{"formula": "K4Na4SiGe3As8", "sg": "C2", "case": "-3.6% biaxial strain in the (001) plane", "xc": "PET-OMat-S (machine-learned potential)", "strain energy [meV per atom]": 8.271, "average in-plane normal stress (+ tensile, − compressive) [GPa]": -1.342}
{"formula": "omega-phase Zr", "xc": "DFT (PBEsol)", "C13 [GPa]": 50.90, "C33 [GPa]": 205.5, "C44 [GPa]": 32.81, "polycrystalline Poisson's ratio ν (Hill average)": 0.305, "aggregate compressional wave velocity VP [km/s]": 4.886, "isotropic aggregate VS [km/s]": 2.587, "experiment": "Poisson's ratio 0.311 (ultrasonic velocities), longitudinal speed of sound 4.996 km/s (polycrystal, ultrasonic interferometry at about 7-11 GPa), transverse speed of sound 2.616 km/s (polycrystal, ultrasonic interferometry at about 7-11 GPa)"}